DFT results

Within r²SCAN, MnAl (P4/mmm) (+1.5% uniaxial strain along [110]) is found to have an average DOS within approximately ±0.2 eV of the Fermi level of 0.514 states/eV per atom, a mean carrier speed at the Fermi energy of 5.184 10⁵ m/s, a spin polarization near the Fermi level of -46.48 %, a highest spin magnetic moment among all atomic sites of 2.724 Bohr magnetons, an energy difference ΔE with respect to the unstrained lattice of 1.553 meV per atom and a uniaxial stress (tension positive) of 2.409 GPa. Measurements on unstrained MnAl (τ, P4/mmm) find an ordered moment of 1.94 μB (for Mn).
Within optB86b-vdW, Fe4Ir2GaSi (P-4m2) is found to have an average DOS within approximately ±0.2 eV of the Fermi level of 0.494 states/eV per atom, a spin polarization near the Fermi level of -24.53 % and a highest spin magnetic moment among all atomic sites of 2.805 Bohr magnetons.
ordered Ga0.4In0.6N (I4/mmm) was studied in LDA, where its average DOS within approximately ±0.2 eV of the Fermi level equals 0.109 states/eV per atom.
Co3Pt2 (P-3m1) (+1.5% biaxial strain parallel to (0001), zero out-of-plane strain) was studied in AM05, where its average DOS within approximately ±0.2 eV of the Fermi level equals 1.054 states/eV per atom, its spin polarization near the Fermi level equals -40.32 % and its highest spin magnetic moment among all atomic sites equals 1.853 Bohr magnetons.
Within MS1, Ca2Pd4AgSb3 (P-4m2) (remark: doubtful) is found to have an average DOS within approximately ±0.2 eV of the Fermi level of 0.410 states/eV per atom.
UCu2P2 (P-3m1) was studied in HISS, where its average DOS within approximately ±0.2 eV of the Fermi level equals 0.045 states/eV per atom, its spin polarization near the Fermi level equals 93.17 % and its highest spin magnetic moment among all atomic sites equals 1.833 Bohr magnetons. When UCu2P2 (P-3m1) is measured, the ordered moment is 2 μB (for U).
Within PBEsol, Al2GaP2As (I4mm) (+1.5% biaxial strain parallel to (110), zero out-of-plane strain) is found to have an average DOS within approximately ±0.2 eV of the Fermi level of 0.440 states/eV per atom, an energy difference ΔE with respect to the unstrained lattice of 5.366 meV per atom and an average in-plane stress (tensile positive) of 3.314 GPa.
UNiSb2 (P4/nmm) was studied in PBEsol (remark: not the ground state), where its average DOS within approximately ±0.2 eV of the Fermi level equals 1.978 states/eV per atom, its spin polarization near the Fermi level equals 75.65 % and its highest spin magnetic moment among all atomic sites equals 1.603 Bohr magnetons.
Within PBEsol, Ag4In (R-3m) is found to have an average DOS within approximately ±0.2 eV of the Fermi level of 0.278 states/eV per atom.
Mo5CuAl4 (P4/mmm) was studied in r²SCAN, where its average DOS within approximately ±0.2 eV of the Fermi level equals 0.626 states/eV per atom.
Within vdW-DF-cx, Ta3Cr2Mo4 (P-3m1) is found to have an average DOS within approximately ±0.2 eV of the Fermi level of 0.597 states/eV per atom.
Within PBEsol, NiPtCu6 (P4/mmm) is found to have an average DOS within approximately ±0.2 eV of the Fermi level of 0.508 states/eV per atom.
Pt5Ag3 (Amm2) (+1% biaxial strain parallel to (001), zero out-of-plane strain) was studied in PBEsol, where its average DOS within approximately ±0.2 eV of the Fermi level equals 0.819 states/eV per atom, its energy difference ΔE with respect to the unstrained lattice equals 4.670 meV per atom and its average in-plane stress (tensile positive) equals 4.624 GPa.
Within r²SCAN, ZrNbMn2Ge2 (P4mm) is found to have an average DOS within approximately ±0.2 eV of the Fermi level of 0.528 states/eV per atom, a spin polarization near the Fermi level of -36.68 % and a highest spin magnetic moment among all atomic sites of 2.667 Bohr magnetons.
Within PBEsol, Ba4In (I4/m) is found to have an average DOS within approximately ±0.2 eV of the Fermi level of 1.038 states/eV per atom, a G_VRH of 7.99 GPa, a polycrystalline Young's modulus (Hill) of 19.60 GPa, a c11 of 16.95 GPa, a c12 of 7.72 GPa and a c13 of 8.15 GPa.
Within HSE06, CrCo (P4/mmm) is found to have an average DOS within approximately ±0.2 eV of the Fermi level of 0.380 states/eV per atom and a mean carrier speed at the Fermi energy of 7.903 10⁵ m/s.